First-principles data

| Formula | Space group | System | Method | Remark | Result | experiment |
|---|---|---|---|---|---|---|
| MgZrAg | P4/nmm | (001) facet | r²SCAN | - | work function φ 3.78 eV | - |
| AgCr(SO₄)₂ | C2/m | - | r2SCAN+U | - | total magnetic moment per atom 0.00 μB/atom | - |
| trirutile cobalt tantalate | - | - | r²SCAN | - | maximum atomic magnetic moment μ_max 2.57 Bohr magnetons; μ0M 0.00 T; energetic preference for ferromagnetism over the lowest-lying alternative ordering -4 meV per magnetic atom | - |
| Tb₃In₅S₁₂ | P2₁/m | - | HSE | - | ρ_calc 5.29 g cm⁻³; energy relative to the most stable decomposition products 11 meV atom⁻¹ | density 5.26 g/cm³ (monoclinic, X-ray density) |
| HfCuSi₂ | P4/nmm | - | r²SCAN | - | total magnetic moment per atom 0.00 μB/atom | - |
| NbTeSe | P6₃mc | - | r2SCAN, for the best-conducting or the mean polarisation | above a zero of ε1 at 0.74 eV that is too damped to count | ħω_p of the lowest plasmon (most conductive polarisation or polarisation average) 19.84 eV | - |
| Sc₁₀In₃Te₃ | P6̄2m | - | r2SCAN+rVV10 | - | G 49 GPa; Young modulus 120 GPa | - |
| orthorhombic ZnSiN2 | Pna21 | - | AMSET (on HSE06's bands) | - | electron drift mobility in the photodiode 336.7 cm2/V·s; hole drift mobility in the photodiode 46.1 cm2/V·s | - |
| Cd₂Zn₂SeS₃ | C2 | - | r2SCAN+rVV10 | - | atomic volume 22.7 Å³/atom | - |
| Y₁₂Ni₆Cd | Im3̄ | (211) facet | r²SCAN | - | E_surf 1.17 J/m2 | - |
| SrTi(PO₄)₂ | C2/c | temperature: 300, grain: 20, mass of: Sr, mass: 24.3 | Boltzmann equation in r2SCAN, with Sr's mass set to 24.3 | - | coherence fraction κC/(κP + κC) at 300 K from r2SCAN BTE calculations with one element's mass modified 14.59 %; r2SCAN BTE 4ph share of heat-carrying phonon scattering at T = 300 K with mass substitution on one element 11.3 %; Λ50 at 300 K (phonon BTE, r2SCAN, mass of one element changed) 16.1 nm; lattice thermal conductivity along the a axis at 300 K from the Boltzmann transport equation in r2SCAN with the atomic mass of one element changed 2.26 W/(m K); r2SCAN lattice thermal conductivity κ_lat in the b direction at 300 K from the Boltzmann transport equation with one element's mass altered 5.00 W/(m K); κph ∥ c (300 K, phonon BTE, DFT-r2SCAN, modified mass for one element) 3.33 W/(m K) | - |
| Mg3In2Se6 | P-3m1 | - | r²SCAN | - | G 16 GPa; Young modulus 41 GPa | - |
| NbSi | Cmcm | - | r²SCAN | - | G 107 GPa; Young modulus 272 GPa | - |
| arsenopyrite-type RuSbTe | P2₁/c | temperature: 300, mass of: Te, mass: 64.0 | Boltzmann equation in r2SCAN, with Te's mass set to 64 | - | coherence fraction κC/(κP + κC) at 300 K from r2SCAN BTE calculations with one element's mass modified 0.51 %; r2SCAN BTE 4ph share of heat-carrying phonon scattering at T = 300 K with mass substitution on one element 2.8 %; Λ50 at 300 K (phonon BTE, r2SCAN, mass of one element changed) 87.3 nm; lattice thermal conductivity along the a axis at 300 K from the Boltzmann transport equation in r2SCAN with the atomic mass of one element changed 16.98 W/(m K); r2SCAN lattice thermal conductivity κ_lat in the b direction at 300 K from the Boltzmann transport equation with one element's mass altered 17.44 W/(m K); κph ∥ c (300 K, phonon BTE, DFT-r2SCAN, modified mass for one element) 17.79 W/(m K) | - |
| Li₂CuAs | P6₃/mmc | - | r²SCAN | - | ρ_calc 4.27 g cm⁻³; energy relative to the most stable decomposition products -15 meV atom⁻¹; energy of cohesion 3.07 eV/atom; total density of states (TDOS) at EF 0.08 per eV per atom | - |
| AgMnInTe₃ | I4̄2d | (103) facet | r²SCAN | - | E_surf 0.39 J/m2 | - |
| Cs2AgYBr6 | I4/m | - | HSE | - | ΔHf -1.77 eV/atom | - |
| Ti₃Al (trititanium aluminide) | P6₃/mmc | - | r²SCAN | - | atomic volume 16.6 Å³/atom | volume 16.72 Å³/atom (300 K, diffraction) |
| pyrite-type magnesium ditelluride | - | - | Boltzmann equation in r2SCAN | - | proportion of κL due to wave-like phonon tunnelling at 300 K (Boltzmann equation, r2SCAN) 2.00 %; ratio of maximum to minimum directional lattice thermal conductivity at 300 K from the Boltzmann transport equation with the r2SCAN functional 1.00; lattice thermal conductivity along the least conductive direction at 300 K (BTE, r2SCAN) 4.01 W/(m K); mean relative phonon linewidth at 300 K (BTE, r2SCAN) 1.50 %; avg. lattice thermal conductivity (LTC) at 300 K with the r2SCAN meta-GGA 4 W/(m K) | - |
| FeB-type manganese monoboride | Pnma | (211) facet | r²SCAN | - | work function φ 4.54 eV | - |
| Hf₂ZrO | Cc | - | r2SCAN+rVV10 | - | total magnetic moment per atom 0.00 μB/atom | - |
| La₃AlO₆ | Cmc2₁ | (110) facet | r2SCAN+rVV10 | - | E_vac − E_VBM 4.80 eV | - |
| Bi2MgSnO6 | P21/c | - | HSE | - | calculated Eg (direct) 4.17 eV; bandgap calculated with spin–orbit coupling (SOC) 3.50 eV | - |
| Ni₂CrO₂(BO₃) ludwigite | - | (101) facet | r2SCAN+U | may be polar | E_surf 1.55 J/m2 | - |